At the r²SCAN level, Li2 Mg1 S2 (No. 137) shows a magnetic moment of 0.00 μB/atom.
According to r²SCAN, Cu2AuAl (P4/nmm) has a magnetic moment of 0.00 μB/atom.
At the r2SCAN+D4 level, ordered Ir2Te0.5S2.5 (No. 18) shows a density of 10.45 g/cm³ and an energy above competing phases of 116 meV/atom.
At the r²SCAN level, Bi1 O6 Pa1 Ra2 (No. 87) shows a volume of 18.0 Å³/atom.
At the r2SCAN+rVV10 level, barium zinc fluoride (No. 63) shows a shear modulus of 27.8 GPa and a Young's modulus of 73.9 GPa.
At the r²SCAN level, V2Ni3Si (P63/mmc) (no spin) shows a shear modulus of 123 GPa and a Young's modulus of 315 GPa.
At the DD-r2SCANH with spin-orbit coupling level, Ca2 I1 La2 N3 (No. 166) shows a calculated band gap of 1.90 eV.
According to r²SCAN, LiFePdF6 (P42nm) has a density of 4.41 g/cm³ and a cohesive energy of 4.08 eV/atom.
At the r2SCAN+rVV10 level, Cl2 Cu1 F1 Tl1 (No. 67) shows a formation energy of -1.25 eV/atom.
At the PBE level, As2 Ba1 (No. 7) shows a formation energy of -0.81 eV/atom.
According to HSE06, Al1 Li1 O4 Sr2 (No. 82) has a volume of 13.6 Å³/atom.
At the PBE level, ScBeAl (Cmcm) shows a volume of 15.6 Å³/atom.
According to PBE, As1 O3 Sb1 (No. 216) has a volume of 20.2 Å³/atom. Measurements on As1 O3 Sb1 (P21/c) find a volume of 16.33 Å³/atom (diffraction).
According to r2SCAN+U, F6 Fe1 Na1 Rb2 (No. 225) has a formation energy of -2.98 eV/atom.
At the PBE level, Gd1 N2 Sc1 (No. 166) shows a calculated band gap of 0.00 eV.
At the r2SCAN+rVV10 level, Br6 Cu1 Rh1 Tl2 (No. 225) shows a formation energy of -0.64 eV/atom.
At the r²SCAN level, Li1 Mg1 Te2 Tl1 (No. 119) shows a density of 5.39 g/cm³, an energy above competing phases of 28 meV/atom and a cohesive energy of 2.84 eV/atom.
At the r²SCAN level, lithium thioindate (No. 8) shows a volume of 22.7 Å³/atom. As measured, LiInS2 (Pna21) has a volume of 22.43 Å³/atom (diffraction).
At the r2SCAN+rVV10 level, As1 Bi2 N1 Sr6 (No. 225) shows a formation energy of -1.10 eV/atom.
At the r2SCAN+rVV10 level, zinc blende aluminum phosphide (No. 216) shows a calculated band gap of 1.87 eV. Experimentally, it has a band gap of 2.5 eV (4 K, excitonic edge of the indirect gap).
At the r²SCAN level, F5 I1 Li1 Os1 (No. 2) shows a formation energy of -2.02 eV/atom.
At the r²SCAN level, trivanadium pentoxide (No. 63) shows a largest atomic moment of 1.33 μB, a magnetisation of 0.66 T, a size of the spin polarisation at Fermi level of 100 % and a lead of parallel spins over the best other order of 13 meV per magnetic atom. Experiment gives V3O5 (P2/c) an ordered moment of 1.28 μB (for V, the largest among four V sites, at 1.5 K, by neutron diffraction, on a powder).
According to r²SCAN, Al1 Ca1 Ga1 (No. 187) has a density of 3.32 g/cm³, a cohesive energy of 3.28 eV/atom and a states at Fermi level of 0.41 per eV per atom.
According to PBEsol+DMFT at 1200 K with a fixed double counting, Co6 Ir1 Pd1 (No. 225) (double counting: fixed, kelvin: 1200) has a magnetic ions' share of the states at the poorer edge of the gap by DMFT, taken as 0 if there is no gap or a wide band sets it of 0.0 %.